Formula	Symmetry	Theory	Remark	Calculated direct gap E$_{g}$^dir [eV]	experiment
monoclinic Tl$_{2}$Hg$_{3}$Se$_{4}$	C2/c	revPBE	it relaxed far from the starting structure	1.89	optical gap 1.57 eV (at an unstated temperature)